DFT results

## Al2AgZr in P4/mmm
PET-MAD-S 1.6 (machine-learned potential) results
stiffness matrix element C44: 70.19 GPa
Poisson's ratio (Hill): 0.265
longitudinal sound velocity v_l (polycrystalline): 5.337 km s⁻¹
transverse wave speed c_T in a polycrystalline solid: 3.018 km s⁻¹
elastic Debye temperature θ_D: 384.2 K

## Hf4SiGe3 in Pm
PET-MAD-S 1.6 (machine-learned potential) results
VRH shear modulus G: 65.39 GPa
Hill-averaged Young's modulus: 167.6 GPa
max. Γ phonon freq. (computed cell): 336.7 1/cm
enthalpy of mixing ΔH_mix from the Pnma end members HfGe and HfSi: 5.916 meV/atom
Poisson's ratio (Hill): 0.282
longitudinal sound velocity v_l (polycrystalline): 4.385 km s⁻¹

## AlInPSb in Pmc2_1
HSE06 results
max. Γ phonon freq. (computed cell): 429.2 1/cm

## BiCdSr2Sb in Cmc2_1
HSE06 results
atomic volume: 34.7 Å³/atom

## weberite-type TaLa3O7 in Cmcm, -1% uniaxial strain along [010]
HSE06 results
computed minimum direct energy gap: 5.081 eV
measured: unstrained TaLa3O7 (orthorhombic weberite, Cmcm): band gap 4.6 eV

## VAlCa2O6 in Fm-3m
N12 results
Poisson's ratio (Hill): 0.252
longitudinal sound velocity v_l (polycrystalline): 9.149 km s⁻¹
transverse wave speed c_T in a polycrystalline solid: 5.266 km s⁻¹
elastic Debye temperature θ_D: 804.3 K

## Al2InScN4 in P-4m2, -1.2% biaxial strain in the (100) plane
r2SCAN results
lowest zone-centre optic mode frequency (negative when imaginary): 118.5 1/cm
average lattice thermal conductivity at 300 K: 67.45 W/(m·K)
lattice contribution to the thermal conductivity normal to the c axis at 300 K: 87.95 W/(m·K)
c-axis lattice thermal conductivity at 300 K: 26.45 W/(m·K)
mean phonon thermal conductivity κ_ph at 300 K, excluding phonon-isotope scattering: 67.71 W/(m·K)

## Ni3Sn in P63/mmc, +1.6% biaxial strain in the (0001) plane, other dimensions held
HSE06 results
computed energy band gap: 0.00 eV
measured: unstrained Ni3Sn (P63/mmc): band gap 0 eV (metallic, no gap)

## Cs3H2F in Immm, +0.75% biaxial strain in the (001) plane
r2SCAN results
remark: without LO-TO splitting
ω_max(Γ): 610 1/cm

## Pb2SrSe3 in P-3m1
PBE0-1/3 results
computed minimum direct energy gap: 2.417 eV

## CuHfP in P-6m2
PBEsol results
ρ: 10.44 g/cm^3
average nearest-neighbor distance: 2.388 angstrom
lattice parameter a: 3.779 angstrom
unit cell dimension c: 3.511 angstrom
mean Cu-site bond distance (CN = 3): 2.182 angstrom

## AuFe4Zr in F-43m
PBEsol results
density of states within about 0.2 eV of the Fermi energy: 1.041 states/eV per atom
spin polarization P close to the Fermi level: -47.43 %
largest local spin magnetic moment μ_spin: 1.987 μB

## AgRhW2 in I4/mmm
vdW-DF-cx results
formation energy: 0.37 eV/atom

## B5PAsSb3 in R3m, +1.5% biaxial strain in the (10-10) plane, other dimensions held
HSE06 results
lowest zone-centre optic mode frequency (negative when imaginary): 73.34 1/cm

## omega-niobium in P6/mmm
HSE06 results
lowest zone-centre optic mode frequency (negative when imaginary): -163.9 1/cm

## Ta2ZrC in Cmmm, +2% biaxial strain in the (001) plane, other dimensions held
HSE06 results
lowest zone-centre optic mode frequency (negative when imaginary): 119.1 1/cm

## CdMgNa2As2 in P-4m2
PBEsol on HSE06 bands + SOC results
electron mobility (directional average, 300 K): 1002 cm2/V·s
electron mobility perpendicular to the c axis at 300 K: 1047 cm2/V·s
μ_n (∥ c, T = 300 K): 910.7 cm2/V·s
directionally averaged hole mobility at 300 K: 56.59 cm2/V·s
μ_h,ab (300 K): 73.68 cm2/V·s
μ_h,c (300 K): 22.41 cm2/V·s

## RuZrSi2 in R-3m, on the lattice of ZrCoSi2
PET-OMat-S (machine-learned potential) results
remark: without LO-TO splitting
ω_max(Γ): 434 1/cm

## Rh6GaSn in Cmmm
r2SCAN results
mean interatomic distance between gallium and its 12 nearest neighbouring atoms: 2.721 angstrom

## B1 magnesium selenide, -1% biaxial strain in the (001) plane
GW (G₀W₀@LDA) results
computed energy band gap: 2.70 eV
measured: unstrained MgSe (zinc blende, F-43m): band gap 4.05 eV (300 K)

## AgPt3Pd in C2/c
LDA results
computed energy band gap: 0.00 eV

## PbSn3Co2 in Fmm2, at 8 GPa
r2SCAN results
lattice parameter a: 5.370 angstrom
unit-cell edge length b: 8.888 angstrom
unit cell dimension c: 8.803 angstrom
ρ: 10.77 g/cm^3
average nearest-neighbor distance: 2.671 angstrom
shortest Pb–neighbor distance in the first coordination shell: 2.720 angstrom

## GaInP2 in P3m1, -0.75% uniaxial strain along [1-100]
PET-OMAD-S (machine-learned potential) results
strain-induced change in total energy: 0.370 meV/atom
uniaxial tensile stress (negative in compression): -0.688 GPa

## ScPd2Cu in P4/mmm
r2SCAN results
remark: without LO-TO splitting
ω_max(Γ): 229 1/cm